DFT results

According to DFT (PBEsol), cubic calcium dihydride (CaH2) (space group Fm-3m) has a relative energy vs. the Pnma polymorph of 46.23 meV per atom.

According to rSCAN, TaAl (space group P4/mmm) (-1% uniaxial strain along [001]) has a DOS near EF (about ±0.2 eV) of 0.397 states/eV per atom, an E(ε) − E(0) of 1.067 meV per atom and a uniaxial stress (tension positive) of -1.547 GPa.

At the HSEsol level, hexagonal LiNaTe2 (space group P6_3/mmc) shows a calculated band-gap energy of 0.64 eV.

At the DFT (PBEsol) level, orthorhombic Zr2SrBaO6 (space group Amm2) (uniaxial [001] strain of +0.5%) shows a longest Sr–neighbour distance in the first coordination sphere of 3.250 angstrom and an average strain perpendicular to the loading direction of -0.132 %.

According to GW (G0W0 from PBEsol), pyrite-type ruthenium disulphide (space group Pa-3) (at a pressure of 6 GPa) has a calculated band-gap energy of 0.71 eV. As measured, RuS2 (pyrite, Pa-3) has a band gap of 1.25 eV (n-type).

According to r2SCAN meta-GGA, cubic Na3OCl (space group Pm-3m) has an εs of 14.8.

According to PBE+U, Sr2NiB6O12 (space group R-3) has a net magnetization of 0.10 μ_B/atom.

At the DFT-LDA level, monoclinic TiHfN2 (space group Cm) (remark: doubtful: it includes the strain energy of another functional's geometry) shows an E_form of -2.10 eV/atom.

At the DFT (PBEsol) level, L11 CuNi (remark: doubtful) shows a net magnetization of 0.09 μ_B/atom.

According to DFT (PBEsol), CrMnSi2 (space group P21) (+3% uniaxial strain along [010]) has a net magnetization of 0.51 μ_B/atom.

According to DFT (PBE), trigonal magnesium tin nitride (MgSnN2) (space group P3m1) has a length of lattice vector a of 3.453 angstrom, a c-axis length of 5.596 angstrom, a ρ_calc of 4.916 g/cm^3, a mean nearest-neighbor separation of 2.065 angstrom, a shortest Sn nearest-neighbour distance of 2.012 angstrom and a longest Sn–neighbour distance in the first coordination sphere of 2.159 angstrom.

According to DFT-LDA, Au3Ag2Sn (space group C2/m) (-1.2% biaxial strain in the (001) plane) (remark: doubtful) has an E(ε) − E(0) of 3.712 meV per atom.

At the MACE-MPA-0 (machine-learned potential) level, rhombohedral AlInCdO4 (space group R3m) shows a bulk elastic modulus of 144 GPa.

At the SevenNet-l3i5 (machine-learned potential) level, tetragonal Ti2PtRh (space group P4/mmm) shows an E_form of -0.83 eV/atom.

According to DFT (PBE), tetragonal Ti2ZrHfO8 (space group I-4) (+0.5% (001) biaxial strain) has a volume per atom of 11.0 Å^3/atom.

According to SevenNet-0 (machine-learned potential), trigonal In6P5As (space group P3m1) has a volume per atom of 26.8 Å^3/atom.

According to rVV10, monoclinic B2NAs (space group C2/m) has a ρ_calc of 4.055 g/cm^3, a mean nearest-neighbor separation of 1.641 angstrom, a length of lattice vector a of 13.25 angstrom, a cell length b of 2.649 angstrom, a c-axis length of 5.384 angstrom and an interaxial angle β in the conventional cell of 106.6 degrees.

According to GW (G0W0 from PBE), trigonal AlGaBN3 (space group P3m1) has a calculated Eg (direct) of 4.798 eV.

At the PET-OMat-S (machine-learned potential) level, zinc-blende FeN (space group F-43m) (+1.5% biaxial strain in the (001) plane, other dimensions held) shows an E(ε) − E(0) of 6.530 meV per atom and a ⟨σ∥⟩ (tension positive) of 7.101 GPa.

At the DFT (PBE) level, trigonal Zn2HgSTe2 (space group P3m1) shows a lowest zone-centre optic mode frequency (negative when imaginary) of 24.23 cm⁻¹.

At the PET-MAD-S 1.6+D3(BJ) (machine-learned potential) level, monoclinic Zn8S7Se (space group Pm) shows a volume per atom of 19.7 Å^3/atom.

According to DFT-LDA, hexagonal Li6NSb (space group P-6m2) has a calculated band-gap energy of 0.00 eV.

According to PBE+U, trigonal Pt6EuB4 (space group P-3m1) has a highest spin magnetic moment among all atomic sites of 6.730 μ_B.

At the BLYP level, Pb2BiTaO6 (space group P4/mmm) shows a lowest zone-centre optic mode frequency (negative when imaginary) of -275.6 cm⁻¹.

According to DFT (PBEsol), InGaP2 (space group P3m1) (+5.4% shear strain between [1-100] and [11-20]) has a mean nearest-neighbor separation of 2.398 angstrom, a shortest In nearest-neighbour distance of 2.487 angstrom and a longest In–neighbour distance in the first coordination sphere of 2.544 angstrom.

According to DFT (PBEsol), W2Mo3 (space group R-3m) (at 2.5 GPa) has a length of lattice vector a of 2.957 angstrom, a c-axis length of 31.08 angstrom, a ρ_calc of 13.87 g/cm^3, a mean nearest-neighbor separation of 2.680 angstrom, a shortest W nearest-neighbour distance of 2.689 angstrom and a longest W–neighbour distance in the first coordination sphere of 2.957 angstrom.

According to LDA (VWN), orthorhombic Ti3TaSi2Ge2 (space group Pmmm) has a DOS near EF (about ±0.2 eV) of 0.625 states/eV per atom.

At the DFT (PBEsol) level, orthorhombic osmium sesquisilicide (Os2Si3) (space group Pbcn) (+1.5% (001) biaxial strain) shows a volume per atom of 14.2 Å^3/atom. In experiments on unstrained Os2Si3 (Pbcn), the volume is 13.74 Å³/atom (diffraction).

According to DFT (PBEsol), gray antimony (Sb) (at a pressure of 4 GPa) has a temperature of fusion (T_fus) of 750.5 K. Experimentally, Sb (R-3m) has a melting point of 630.7 °C, or 903.9 K (on freezing, in graphite crucible, thermocouple time curves).

At the DFT (PBEsol) level, Pb2TiSnO6 (space group I4mm) (-1% uniaxial strain along [100]) shows a volume per atom of 12.9 Å^3/atom.

At the DFT (PBEsol) level, monoclinic InScO3 (space group Cm) shows an E_form of -2.57 eV/atom.

At the PET-OMat-S (machine-learned potential) level, RuNiCuAl3 (space group P4mm) shows a Hill-averaged shear modulus GH of 76.44 GPa, a polycrystalline Young's modulus (Hill) of 196.3 GPa, an elastic constant C11 of 223.9 GPa, an elastic constant C12 of 117.5 GPa, an elastic constant C13 of 119.6 GPa and an elastic constant C33 of 205.2 GPa.